Computed values

Formula; Symmetry; Case; Theory; Remark; Average volume per atom [Å³/atom]; experiment
monoclinic SiS2 (silicon disulfide); P21/c; -; PET-OMAD-S+D3(BJ) (machine-learned potential); -; 20.9; SiS2 (I-42d): volume = 21.34 Å³/atom (diffraction)
rhombohedral ordered In0.5Al0.5Te; R-3m; -; MACE-MPA-0 (machine-learned potential); -; 29.1; -
Cu6InSn; P-6m2; -; GAM; -; 14.9; -
cubic Fe2Pd; Fd-3m; -; PBEsol; -; 12.3; -
tetragonal BiO2Sc2; I4/mmm; -; r2SCAN+rVV10; -; 16.9; -
Na2ThAu2Se4; C2/m; -; PBEsol; -; 23.8; -
trigonal Ba2CaS3; P-3m1; -; SevenNet-l3i5 (machine-learned potential); -; 30.0; -
monoclinic AgGa4InS3Se4Te; Cm; -; PBEsol; -; 24.5; -
rhombohedral In2Rh3Sc2; R-3m; -; HSE12s; -; 18.1; -
beta-Ti3Au; Pm-3n; -; PBEsol; -; 16.0; volume = 16.54 Å³/atom (diffraction)
monoclinic ordered In0.5Al0.25Ga0.25S0.5Se0.5; Pm; -; HSE06+D3; -; 26.0; -
cubic BaHgKSb; F-43m; -; r2SCAN; -; 36.0; -
monoclinic Cu2GeSe3 (copper germanium selenide); Cc; -; LDA; -; 20.6; volume = 21.48 Å³/atom (293 K, diffraction)
ZrAuCuIn; F-43m; -; PBEsol; -; 17.6; -
rhombohedral ordered ScSb0.5As0.5; R-3m; -; LDA; -; 21.3; -
tetragonal AuIn2; P4/nmm; -; r2SCAN; -; 23.1; AuIn2 (Fm-3m): volume = 22.91 Å³/atom (diffraction)
rhombohedral Hg6Te7Zn; R3m; -; PBEsol; -; 33.6; -
tetragonal Al4AsS3; I4/mmm; -; r2SCAN; -; 17.3; -
C11b molybdenum digermanide; -; -; HSE06; -; 14.8; MoGe2 (Pnma): volume = 15.65 Å³/atom (diffraction)
MgCdGe2As4; I-4; +2% uniaxial strain along [100]; PBEsol; -; 24.9; -
orthorhombic ordered WSi0.5Ge0.5; Cmmm; -; r2SCAN; -; 14.9; -
trigonal CrCu2O2; P-3m1; -; HSE06; not the ground state; 11.4; -
monoclinic ordered Mg0.5Hg0.5O; C2/c; -; OFR2; -; 13.0; -
trigonal Al2IrPt2; P-3m1; pressure: 20 GPa; r2SCAN+rVV10; -; 13.9; -